Calculated properties

SeIBr in P1 | rVV10 | frequency of the highest optical mode at Γ in the computed cell: 231.8 cm⁻¹
ScSn3C3N in Pm | TASK | hole conductivity effective mass (directional harmonic mean): 0.337 m₀
CuC2N2S2 in P-1 | TASK (remark: not the ground state) | maximum atom-resolved spin moment: 0.514 μB [experiment: ordered moment 0.3 μB (triclinic chain structure, for Cu, 1.4 K, powder neutron diffraction)]
PbSiO3 in Pm-3m, -4.5% (001) biaxial strain | LDA | strain energy: 49.00 meV atom⁻¹ | mean in-plane stress σ_∥ (positive = tensile): -19.03 GPa
Ta2RhAl3 in P6_3/mmc | r²SCAN | bulk resistivity at room temperature: 39.7 micro-ohm cm
ZrPd2Al in Immm | PBEsol | calculated band gap: 0.00 eV [experiment: ZrPd2Al (Heusler, Fm-3m): band gap 0 eV (a metal, no gap)]
FrK4Br5 in Immm | r²SCAN | lattice parameter a: 4.757 Å | lattice parameter b: 6.896 Å | cell parameter along the c axis: 24.14 Å | crystal density: 3.267 g cm⁻³ | nearest-neighbor distance averaged over all atoms: 3.313 Å | shortest Fr–neighbor distance in the first coordination shell: 3.448 Å
Hf2ZrVN4 in P4mm | PET-OMat-S (machine-learned potential) (remark: not the ground state) | frequency of the lowest Γ-point optical mode (negative values denote imaginary frequencies): 101.6 cm⁻¹
HfMoC in Fmmm | PET-OMat-S (machine-learned potential) (remark: without LO-TO splitting) | highest phonon wavenumber at q = 0 (without LO–TO splitting): 515 cm⁻¹
ZrPd2Sn in P63/mmc | PET-OMAD-S (machine-learned potential) | elastic tensor component C44: 47.91 GPa | polycrystalline Poisson's ratio ν (Hill average): 0.342 | longitudinal acoustic velocity (polycrystalline average): 4.701 km/s | speed of sound (shear waves, polycrystal): 2.307 km/s | Debye temperature from elastic wave velocities: 293.6 K [experiment: ZrPd2Sn (I4/mmm): Debye temperature 197 K (polycrystal, calorimetric, T³ term of the low-temperature specific heat)]
chalcopyrite CuBSe2 in I-42d, under uniaxial strain of +3% in the [110] direction | rVV10 | calculated band gap: 1.31 eV
Rh3PtAl4 in P4/mmm | r²SCAN | density of states N(E) averaged over approximately E_F ± 0.2 eV: 0.400 states/eV per atom